Simulation summary

With r2SCAN, we obtain for CoCuW₂P₄ (P3̄m1) a N(E) within ~0.2 eV of EF of 0.419 states/eV per atom.
Calculations on fcc Ir (Fm-3m) with optB86b-vdW yield a N(E) within ~0.2 eV of EF of 0.965 states/eV per atom, a mean Fermi speed of 7.568 10⁵ m/s, an intraband plasma frequency ωp (isotropic average) of 10.48 eV and a direction-averaged ρλ of 3.719 10⁻¹⁶ Ω m². When Ir (Fm-3m) is measured, the product of resistivity and mean free path is 3.8 10⁻¹⁶ Ω m² (film, 295 K, by Fuchs' model, Fuchs-Sondheimer fit of resistivity against thickness).
Calculations on SiNbC₂ (I4₁/amd) with BEEF-vdW yield a N(E) within ~0.2 eV of EF of 0.416 states/eV per atom.
Calculations on Cu₂HgSnSe₃Te (Cm) ((010)-plane biaxial strain: -0.5%) with rVV10 yield a N(E) within ~0.2 eV of EF of 0.090 states/eV per atom.
Calculations on CrAu5 (P2/m) with PBEsol (remark: not the ground state; doubtful: it relaxed to a cell whose proportions differ from the given one's by over 8%) yield a N(E) within ~0.2 eV of EF of 0.428 states/eV per atom, a degree of spin polarisation around EF of 7.57 %, a G_VRH of 30.48 GPa, an E_VRH of 86.07 GPa, a largest on-site spin moment of 3.699 Bohr magnetons and a Poisson's ratio (Voigt–Reuss–Hill average) of 0.412.
With WC, we obtain for ScRhAg2 (I4/mmm) a N(E) within ~0.2 eV of EF of 0.376 states/eV per atom and a mean Fermi speed of 4.938 10⁵ m/s.
With HSE06, we obtain for ordered Si₁.₅Ge₀.₅C (I4̄m2) ((100) in-plane biaxial strain of +3%, no out-of-plane cell relaxation) a N(E) within ~0.2 eV of EF of 0.117 states/eV per atom, an elastic strain energy of 23.83 meV atom⁻¹ and an average in-plane stress (tensile positive) of 9.664 GPa.
Calculations on Ge₃Pb₅ (R3m) with r²SCAN+rVV10 yield a N(E) within ~0.2 eV of EF of 0.208 states/eV per atom.